Simulation summary

formula, symmetry, system, theory, remark, cell volume per atom [Å^3/atom], measured
chalcopyrite magnesium silicon arsenide, -, -, r2SCAN, -, 23, -
scheelite-type calcium tungsten oxide, -, under uniaxial strain of -1% in the [001] direction, optB88-vdW, -, 13, "unstrained CaWO4 (I41/a): volume 13.04 Å³/atom (298 K, diffraction)"
Ag1 Br2 Cl2 Cu1, #5, -, rVV10, not the ground state, 25, -
Ni2 W1, #71, -, vdW-DF-C09, -, 12, -
SrTiF6, R-3m, -1.5% biaxial strain in the (0001) plane, PBEsol, -, 13, -
Cl1 Cs1 F6, #148, -, SevenNet-l3i5 (machine-learned potential), -, 19, -
TiCuAl4, Amm2, -, r2SCAN+rVV10, -, 15, -
As3 Ga1 In4 P2, #160, at 1 gigapascals, r2SCAN, -, 26, -
Al2 Ga1 In1 N4, #8, -, WC, -, 12, -
AuCoO2, R-3m, -, HISS, -, 11, -
AgNCO, Cmcm, +1.6% biaxial strain in the (010) plane, rVV10, -, 16, -
In1 Pt2 Si1 Sr2, #99, -, PET-OMat-S (machine-learned potential), -, 26, -
LaYHgZn, F-43m, -, HSE06, -, 27, -
Mg1 N2 Sc4 Ti2 Zn1, #139, -, r2SCAN, -, 16, -
YSc2InN4, Pmmm, +2.25% biaxial strain in the (010) plane, TM, -, 13, -
Ti2Ag, I4/mmm, -, LDA, -, 16, -
O1 Sc2 Zr1, #194, -, PBEsol+U, -, 17, -
Ba1 Ca1 Cl1 P1, #160, -, ωB97X, -, 31, -
L12 ZrRh3, #221, (111)-plane biaxial strain: +2.4%, HSE03, -, 16, unstrained ZrRh3 (Pm-3m): volume 15.06 Å³/atom (diffraction)
Nb3CuAu2Zn6, Cmmm, -, CHGNet 0.3.0 (machine-learned potential), -, 16, -
La2Rh2Ag, P2/m, -, PBEsol, -, 23, -
Pd1 S2 Ti1, #166, -, r2SCAN, -, 18, -
ordered Mg0.75Cd1.25C, #215, -, PBEsol, -, 15, -
ordered Ge0.5Si5.5C, #160, under uniaxial strain of -1.6% in the [0001] direction, HSE06, -, 17, -
Ru1 Ta1, #62, -, r2SCAN+SOC, -, 16, Ru1 Ta1 (P4/mmm): volume 15.79 Å³/atom (diffraction)
yttrium monotelluride, #129, -, r2SCAN+SOC, -, 29, YTe (Fm-3m): volume 28.30 Å³/atom (diffraction)
Ga3 In1 P3 Sb1, #160, -, r2SCAN+SOC, -, 24, -
Ag1 Hf2 Ni1, #38, -, SevenNet-0 (machine-learned potential), -, 18, -
ordered AuTe0.5Se0.5, #36, -, PET-MAD-S 1.6 (machine-learned potential), -, 27, -
Be1 Se1 Te4 Zn4, #44, (100)-plane biaxial strain: +1.5%, PET-OMat-S+D3(BJ) (machine-learned potential), -, 26, -
Be1 Cu2, #139, -, PET-OMat-S (machine-learned potential), -, 10, -
LiLa2NbO6, P21/c, -1% biaxial strain in the (001) plane, PBEsol, -, 13, -